DFT results

With r2SCAN+D3(BJ), we obtain for AlB3N3Sb (space group Pmm2) (remark: doubtful: it includes the strain energy of another functional's geometry) a ΔEf of -0.22 eV per atom.

With PET-OMat-S (machine-learned potential), we obtain for a two-dimensional structure of HgGeSe2 a ΔEf of -0.05 eV per atom.

Calculations on Ge2Si (space group P3m1) with DFT-PBEsol yield a calculated band-gap energy of 0.43 eV.

With DFT-r2SCAN, we obtain for MgVAsO6 (space group Cm) (at 1.5 GPa) (remark: doubtful) a hole effective mass mh* harmonically averaged over directions of 2.164 m0.

Calculations on Al3PAs2 (space group P63mc, hexagonal) with GFN1-xTB (tight binding) (remark: without LO-TO splitting) yield an ω_max(Γ) of 429 cm^-1.

With DFT (LDA), we obtain for B32 LiCd (remark: without LO-TO splitting) an ω_max(Γ) of 350 cm^-1.

With DFT-PBEsol, we obtain for rock-salt AgCl (space group Fm-3m) (+1.5% biaxial strain in the (110) plane) a crystallographic density Dx of 5.857 g/cm3, a ⟨dNN⟩ of 2.712 angstrom, a minimum first-shell distance around Ag of 2.712 angstrom, a first-shell Ag bond distance (max.) of 2.763 angstrom and an εzz (z normal to the (110) plane) of -2.283 %. Experimentally, unstrained AgCl (Fm-3m) has a density of 5.56 g/cm³ (single crystal, 293 K).

With DFT-PBE, we obtain for Na2WSe4 (space group P-62m, hexagonal) an average volume per atom of 23.9 A^3/atom.

Calculations on TiRh (space group P4/mmm) (+3.6% biaxial strain in the (001) plane) with PW91 yield an average volume per atom of 15.2 A^3/atom. Experimentally, unstrained TiRh (P4/mmm) has a volume of 14.60 Å³/atom (diffraction).

With TPSS, we obtain for MgZn2In2O6 (space group R3m, rhombohedral) (+2.4% biaxial strain in the (0001) plane) a calculated band-gap energy of 0.94 eV.

With DFT-PBEsol, we obtain for TaNb3AsP3 (space group Pmm2, orthorhombic) (+1.5% uniaxial strain along [100]) (remark: doubtful) a density of states within about 0.2 eV of the Fermi energy of 0.117 states/eV per atom.

With DFT-PBEsol, we obtain for GaAlAsSb (space group R3m) (+0.8% biaxial strain in the (0001) plane) a calculated smallest direct gap of 0.174 eV.

With DFT-r2SCAN, we obtain for Sc3Ta2N3O4 (space group I-4m2, tetragonal) a density of states within about 0.4 eV of the Fermi energy of 0.402 states/eV per atom.

With PET-OMat-S (machine-learned potential), we obtain for Al2GeSiO7 (space group Cm) (-1.5% biaxial strain in the (001) plane) an energy relative to the unstrained structure of 3.865 meV atom⁻¹ and an average in-plane stress (σxx + σyy)/2 (tensile > 0) of -3.914 GPa.

With PBE+D3(BJ), we obtain for GeF2 (space group Pnma, orthorhombic) (+0.75% biaxial strain in the (001) plane) an average volume per atom of 16.6 A^3/atom. Measurements on unstrained GeF2 (P212121) find a volume of 16.73 Å³/atom (diffraction).

Calculations on Cd4Hg3SeTe6 (space group R3m, rhombohedral) with PET-MAD-S 1.6 (machine-learned potential) (remark: without LO-TO splitting) yield an ω_max(Γ) of 175 cm^-1.

Calculations on MnFeTi2O6 (space group R3, rhombohedral) with DFT-PBEsol yield a ΔEf of -2.33 eV per atom.

With DFT-PBE, we obtain for Ta6Co8Zn15 (space group Fm-3m, cubic) a largest atomic spin magnetic moment of 0.000 Bohr magnetons.

With DFT-PBEsol, we obtain for PbZrO2Se (space group P4/mmm, tetragonal) (at 10 GPa) a calculated band-gap energy of 0.76 eV.

Calculations on Cs2PbO3 (space group Cmc21) (at 2 GPa) with DFT-PBEsol (remark: without LO-TO splitting) yield an ω_max(Γ) of 586 cm^-1.

Calculations on Li3SbO4 (space group I4/mmm) with DFT-PBE yield a hole effective mass mh* harmonically averaged over directions of 1.354 m0.

With DFT-PBE, we obtain for YAl4N5 (space group R-3m, rhombohedral) (+2% biaxial strain in the (10-10) plane) an average volume per atom of 9.9 A^3/atom.

Calculations on Sr3ZrRuO7 (space group I4mm, tetragonal) (at 4 GPa) with SevenNet-l3i5 (machine-learned potential) yield an average volume per atom of 14.2 A^3/atom.

Calculations on In2Al5As7 (space group I-4m2, tetragonal) (+3% biaxial strain in the (110) plane) with DFT-PBEsol yield a calculated band-gap energy of 0.69 eV.

With PET-OMAD-S (machine-learned potential), we obtain for TlF (space group Fm-3m, cubic) an average volume per atom of 21.0 A^3/atom. In the lab, TlF (Pma2) shows a volume of 20.52 Å³/atom (diffraction).

Calculations on TiPtSi2 (space group P21/m, monoclinic) (+1.5% biaxial strain in the (001) plane) with WC yield a density of states within about 0.2 eV of the Fermi energy of 0.339 states/eV per atom, an energy relative to the unstrained structure of 4.809 meV atom⁻¹ and an average in-plane stress (σxx + σyy)/2 (tensile > 0) of 3.098 GPa.

With r2SCAN+rVV10, we obtain for LiZnP (space group F-43m, cubic) an electron effective mass m* of 0.31 m0.

With SCAN, we obtain for YReRh2Si2 (space group Cmmm, orthorhombic) a density of states within about 0.2 eV of the Fermi energy of 0.656 states/eV per atom.

With DFT (LDA), we obtain for SrMnCoAs2 (space group I-4m2, tetragonal) (remark: doubtful: it includes the strain energy of another functional's geometry) a ΔEf of -0.61 eV per atom.

With RPBE, we obtain for rock-salt SnS (space group Fm-3m) a K0 of 49 GPa. Experimentally, SnS (Pnma) has a bulk modulus of 38.68 GPa (polycrystal, 97% dense, ultrasonic speeds).

With DFT-r2SCAN, we obtain for a two-dimensional structure of MnSb2F12 an E_vac − E_CBM of 5.64 eV.

With DFT-PBE, we obtain for Co4NiSi10 (space group C2/m) (+1.6% uniaxial strain along [001], other dimensions held) a density of states within about 0.4 eV of the Fermi energy of 0.298 states/eV per atom, an energy relative to the unstrained structure of 2.544 meV atom⁻¹ and a uniaxial stress (tension positive) of 3.838 GPa.